Simulation summary

Formula & Symmetry & Case & experimental value & Functional & Remark & Result \\
\hline
Al & Fm-3m & - & longitudinal speed of sound 6.42 km/s (298 K), transverse speed of sound 3100 m/s, or 3.1 km/s (fcc, 293 K), Debye temperature 398 K (fcc) & EAM (force field) & - & longitudinal sound velocity v$_l$ (polycrystalline) 6.594 km s⁻¹; v$_t$ (polycrystal) 3.303 km s⁻¹; elastic-constant Debye temperature T$_D$ 432.3 K \\
zinc-blende GaN & F-43m & (110) surface, 6.4 Å film & bulk GaN (zincblende, F-43m): band gap 3.3 eV (low temperature) & optB86b-vdW & - & computed E$_g$ (direct) 1.753 eV \\
Y$_2$BNBr$_2$ & Cm & sheet, 1 ML & - & PBE+D3(BJ) & doubtful & WF 4.7 eV \\
VW$_2$Ge$_3$Si$_3$ & Cm & substitutional Al on the Si site (Al$_{Si}$) (next to 2 Ge, 3 Si, 2 V and 3 W), site fraction 1/9 & - & SevenNet-0 (machine-learned potential) & - & substitution energy E$_{sub}$ -0.1 eV \\
Hf$_2$TiNbN$_4$ & P2/m & - & - & DFT-r2SCAN & - & D(E) averaged from about 0.4 eV below to about 0.4 eV above E$_F$ 0.364 states/eV per atom \\
AlBP$_2$ & P$\bar{4}$m2 & - & - & PET-OMat-S (machine-learned potential) & doubtful: the cell and its end members may not have kept one structure & energy relative to the composition-weighted average of BP and AlP in their F$\bar{4}$3m forms 258.7 meV atom⁻¹ \\
SnPtS$_2$Se$_2$ & P2/m & - & - & r2SCAN+D3(BJ) & - & electron effective mass m* 0.57 mₑ \\
D022 TiAl$_3$(100) slab & - & 7.7 Å slab & - & MEAM (force field) & - & γ$_{surf}$ 1.5 J m⁻² \\
Pb2TeS & R-3m & (11-20) surface, 4.4 Å film & - & DFT-PBE & - & γ$_{surf}$ 0.2 J m⁻² \\
In$_2$SbBi & P4mm & - & - & PBE+D3(BJ) & - & computed energy gap 0.0 eV \\
ordered Sn$_{0.25}$Si$_{0.75}$(11$\bar{2}$0) slab & R3m & 12.2 Å film with H-terminated surfaces & - & DFT-PBE & - & surface energy referenced to the bulk and molecular H$_2$ 0.076 J m⁻² \\
GaAlPSb & P3m1 & - & - & PET-MAD-S 1.6+D3(BJ) (machine-learned potential) & - & maximum phonon frequency at Γ (simulation cell) 379.9 1/cm \\
HfN & P6$_3$/mmc & - & HfN (Fm-3m): volume 11.53 Å³/atom (diffraction) & DFT-PBEsol & - & average volume per atom 11 Å3/atom \\
BiSb$_3$Se$_4$Te$_2$ & Pm & sheet, 2-layer slab & - & SCAN & doubtful & electron affinity 4.8 eV \\
ScAl$_4$InN$_6$ & Cm & - & - & DFT-PBE & - & formation enthalpy -0.9 eV atom⁻¹ \\
corundum-type In2O3 & R-3c & (0001) surface, 9.7 Å film & - & PBE+D3(BJ) & doubtful: it includes the strain energy of another functional's geometry & γ$_{surf}$ 1.4 J m⁻² \\
Hf$_2$CN & P4/mmm & - & - & PW91 & doubtful: it includes the strain energy of another functional's geometry & energy relative to the composition-weighted average of HfN and HfC in their Fm$\bar{3}$m forms -66.73 meV atom⁻¹ \\
CsSbO$_2$(001) slab & C2/c & 9.4 Å slab & - & DFT-PBEsol & - & electron affinity 2.0 eV \\
Fe$_3$CoNi$_8$ & Pmmm & - & - & PW91 & - & D(E) averaged from about 0.4 eV below to about 0.4 eV above E$_F$ 0.826 states/eV per atom; DOS spin polarization near E$_F$ -55.22 %; maximum spin magnetic moment on a single atom 2.903 μB \\
GeSb2Te4 & R3m & sheet, 2 layers & - & DFT (LDA) & doubtful & WF 3.7 eV \\
wurtzite InN & - & neutral N vacancy (V$_{N}$), 36-atom supercell, In-rich conditions & - & DFT-PBEsol & - & formation energy 1.5 eV \\
ZnGeN$_2$ & P3m1 & substitutional Fe on the Ge site (Fe$_{Ge}$), site fraction 1/9 & - & DFT-r2SCAN & doubtful: the moment doesn't fit the electron count, so bands are partly filled on this k-mesh & net spin magnetization integrated over the cell 4.256 μB; maximum spin magnetic moment on a single atom 3.360 μB \\
Sn4S5TeSe2 & Cm & - & - & DFT-r2SCAN & - & formation enthalpy -0.4 eV atom⁻¹ \\
SrSi2 & R-3m & (11-20) surface, 5.8 Å film & - & DFT-PBE & doubtful & WF 2.1 eV \\
3R-NbSe2 & R3m & sheet, 4 layers & NbSe2 (P63/mmc): work function 5.9 eV & DFT-PBE & - & WF 5.6 eV \\
Au & I4/mmm & - & - & DFT-PBE & - & D(E) averaged from about 0.2 eV below to about 0.2 eV above E$_F$ 0.276 states/eV per atom; Fermi velocity averaged over the Fermi surface 14.13 10⁵ m/s \\
YOCl & P4/nmm & - & formation enthalpy -1005 kJ/mol, or -3.472 eV/atom (powder, 298 K, solution calorimetry in 4 N HCl) & SCAN & doubtful: it includes the strain energy of another functional's geometry & formation enthalpy -3.5 eV atom⁻¹ \\
SrGe$_2$(11$\bar{2}$0) slab & P$\bar{3}$m1 & 6.2 Å slab & - & RPBE+D3 & doubtful: it includes the strain energy of another functional's geometry & γ$_{surf}$ 0.7 J m⁻² \\
SiC & P63/mmc & (10-10) surface, 7.4 Å film & SiC (4H, P63mc): work function 4.5 eV & r2SCAN+rVV10 & - & WF 6.3 eV \\
FeSi-type CoSi(001) slab & - & 8.9 Å slab & - & DFT-PBE & - & γ$_{surf}$ 1.9 J m⁻² \\
BN & Fmm2 & sheet, 3-layer slab & - & DFT (LDA) & doubtful: it includes the strain energy of another functional's geometry & cleavage energy E$_{cl}$ 0.1 J m⁻² \\
AlBSb2 & No. 160 & Zn substituting for B, 1-in-7 replacement & - & revTPSS & - & D(E) averaged from about 0.4 eV below to about 0.4 eV above E$_F$ 0.148 states/eV per atom \\